Compound	Symmetry	Case	Theory	Remark	Result	measured
FeSi-type OsSi	P213	-	r²SCAN	-	volume per atom 13 Å^3/atom	volume = 13.22 Å³/atom (diffraction)
Mn6Co6Ga3Ge	R-3m	-	r²SCAN	the magnetic order is undecided	maximum on-site magnetic moment 3.35 μB; magnetisation μ_0M 0.72 T; abs((N_↑ − N_↓)/(N_↑ + N_↓)) at E_F 40 %; energetic preference for ferromagnetism over the lowest-lying alternative ordering -86.1 meV per magnetic atom	-
ZrTaN	P4/nmm	-	linear response in r²SCAN	-	electron-phonon coupling constant λ (r2SCAN) 0.52	-
Ag5Hg4P8Cl5	C2/m	-	r²SCAN	-	G 21 GPa; Young's modulus E 57 GPa	-
Fe2InO4	C2/m	-	r²SCAN	-	enthalpy of formation -1.6 eV atom⁻¹	-
Ag3SbO4	P4122	-	HSE06	-	theoretical bandgap 1.0 eV	-
Mn3CoGe	P213	double counting: fixed, bands: r2scan, kelvin: 600	r²SCAN+DMFT at 600 K with a fixed double counting, paramagnetic	-	band gap of the paramagnetic state from DMFT 0.0 eV	-
Sm2PtGe2	C2/m	(001) slab	r²SCAN	-	WF 3.3 eV	-
BaSb2O6	P-31m	-	AFQMC on cohesion (with the RPA's size correction)	-	AFQMC atomization energy per atom 4.72 eV atom⁻¹; relative correlation contribution to the cohesive energy 48 %	-
Ta2Ni2Be15	R-3m	-	r²SCAN	-	enthalpy of formation -0.3 eV atom⁻¹	-
Ba4Si3Br2	P21/m	-	HSE06	-	theoretical bandgap 0.0 eV	-
AlB	R3m	-	the RPA on formation and cohesion (on r²SCAN's orbitals)	-	E_coh (RPA) 4.37 eV atom⁻¹; formation energy in the random phase approximation 0.04 eV atom⁻¹	-
Zr2VN3	Immm	-	r²SCAN	-	enthalpy of formation -1.7 eV atom⁻¹	-
Ir4ZnAl3	Pmmm	-	r²SCAN	-	G 132 GPa; Young's modulus E 337 GPa	-
Zr4InC3	P63/mmc	-	the RPA on the bulk modulus (on r²SCAN's orbitals)	-	B_0 (RPA) 166 GPa	-
β-NaFeO2-type MgSiN2	-	-	derived from diffusion Monte Carlo on cohesion (with LDA's fixed nodes) and from the RPA on formation and cohesion (on r²SCAN's orbitals)	-	RPA underestimation of the cohesive energy 0.19 eV atom⁻¹	-
orthorhombic perovskite LaCrO3	-	-	r²SCAN	-	G 98 GPa; Young's modulus E 250 GPa	-
Na3Sc2IrO6	C2/m	-	the RPA on the volume (on PBEsol's orbitals)	-	volume in the random-phase approximation 11.39 Å^3/atom	-
Hf2Zr6Pd3Ag	P4/mmm	(110) surface	r²SCAN	-	γ_surf 1.9 J/m²	-
ScCoGe3	Cmmm	-	PBEsol+DMFT at 600 K with a fixed double counting, paramagnetic	-	band gap of the paramagnetic state from DMFT 0.0 eV; effective mass enhancement from dynamical mean-field theory 1.20; Sommerfeld coefficient γ per formula unit from DMFT 7.6 mJ/(mol K²); largest equal-time local moment ⟨m_z²⟩^(1/2) from dynamical mean-field theory (DMFT) 1.33 μB; DMFT long-time local moment along one axis in the paramagnetic state, maximum over sites 0.10 μB	-
LaCoAs2	P4/nmm	(101) slab	r²SCAN	-	γ_surf 0.9 J/m²	-
HfPtGa	P-62c	-	r²SCAN	-	net spin moment 0.0 μB/atom	-
Sc2SnTe	R-3m	-	r²SCAN	-	calculated density 5.41 g/cc; formation energy ΔE_cp relative to the most competing phases 38 meV atom⁻¹; E_coh 4.39 eV atom⁻¹; density of states at the Fermi level 0.19 per eV per atom	-
Ba3Y4O9	R32	-	HSE06	-	theoretical smallest valence-to-conduction band separation at the same k-point 4.82 eV	Ba3Y4O9 (R3): band gap = 5.59 eV (powder, diffuse reflectance)